Task: estimate the PBEsol result for andalusite (Al$_{2}$SiO$_{5}$).
Answer: mean atomic volume 10.8 Å³ per atom
Experimentally, it has a volume of 10.71 Å³/atom (295 K, diffraction).

Task: estimate the PBEsol result for a sheet of WVS4 (in-plane εxx = εyy = +1.6%).
Answer: lowest q = 0 optical phonon frequency ν$_{opt}$ (minus sign if imaginary) 144.4 1/cm

Q: What does PET-OMat-S (machine-learned potential) give for V$_{2}$Nb$_{4}$C$_{3}$ (P$\bar{3}$m1, no. 164)?
A: The isotropic shear modulus μ (Hill approximation) is 64.26 GPa, the E$_{Hill}$ is 174.8 GPa, the elastic stiffness c11 is 381.8 GPa, the elastic stiffness c12 is 126.5 GPa, the elastic stiffness c13 is 122.3 GPa and the elastic stiffness c33 is 368.7 GPa.

Q: What does GFN1-xTB (tight binding) give for HgAg$_{6}$Cl$_{8}$ (Fm$\bar{3}$m, no. 225)?
A: The CBM effective mass is 0.70 m₀.

Task: estimate the SevenNet-0+D3(BJ) (machine-learned potential) result for a two-dimensional (2D) nanosheet of WS$_{2}$ (biaxial strain ε$_{∥}$ = +2%) (remark: without LO-TO splitting).
Answer: ω$_{max}$(Γ) 402 1/cm

Task: estimate the PET-OMAD-S (machine-learned potential) result for delafossite CuRhO$_{2}$ (-0.8% strain applied along the [1$\bar{1}$00] axis).
Answer: strain energy E$_{s}$ 0.253 meV per atom and σ$_{uniaxial}$ (tensile > 0) -0.905 GPa

Task: estimate the LAK result for InWO$_{3}$ (Pm$\bar{3}$m, no. 221) (initialized in Pm-3m symmetry) (remark: doubtful).
Answer: DOS near E$_{F}$ (about ±0.4 eV) 0.253 states/eV per atom

Task: estimate the PET-OMat-S (machine-learned potential) result for HfNbTi$_{2}$Si$_{4}$ (Pmmm, no. 47).
Answer: lowest q = 0 optical phonon frequency ν$_{opt}$ (minus sign if imaginary) -69.12 1/cm

Task: estimate the LDA result for NbMoN (P3m1, no. 156).
Answer: mean atomic volume 12.6 Å³ per atom

Q: What does PBEsol give for CsPbI3 (P4/mbm)?
A: The crystallographic density D$_{x}$ is 5.076 g/cm³, the ⟨d$_{NN}$⟩ is 3.305 Å, the unit-cell parameter a is 8.602 Å, the lattice parameter c is 6.374 Å and the shortest distance between lead and a neighbouring atom is 3.155 Å.
Experiment gives CsPbI3 (P4/mbm) a = 8.827, c = 6.299 Å (β, tetragonal perovskite, high-temperature phase).

Task: estimate the PBE result for Pb$_{4}$S$_{2}$SeTe (P2/m, no. 10) (ε$_{biax}$ = -1.5% in the (001) plane, all other strains zero).
Answer: strain energy E$_{s}$ 4.765 meV per atom and average in-plane normal stress (+ tensile, − compressive) -1.709 GPa

Task: estimate the SevenNet-l3i5 (machine-learned potential) result for InN (F-43m).
Answer: K$_{0}$ 126 GPa
Experiment gives InN (wurtzite, P63mc) a bulk modulus of 139 GPa (from measured elastic constants).

Task: estimate the PBE result for AgInPCl (P3m1, no. 156) (biaxially strained by +1.5% in the (10$\bar{1}$0) plane).
Answer: strain energy E$_{s}$ 2.582 meV per atom and average in-plane normal stress (+ tensile, − compressive) 1.044 GPa

Q: What does PBE give for Ti$_{2}$MoFe (P2/m, no. 10) (-2% strain applied along the [001] axis)?
A: The mean atomic volume is 14.5 Å³ per atom.

Q: What does PBEsol give for Pb$_{2}$FeNbO$_{6}$ (Pmm2, no. 25) (collinear AFM, moments changing sign from one (001) plane to the next)?
A: The largest local magnetic moment (spin contribution) is 3.443 μB.
Experimentally, PbFe0.5Nb0.5O3 (alloy, rhombohedral perovskite, R3) has an ordered moment of 2.55 μB (polycrystal, for Fe, 4.2 K, neutron diffraction).

Task: estimate the rigid-ion Morse (force field) result for NiSnO$_{3}$ (R3c, no. 161).
Answer: K$_{0}$ 187 GPa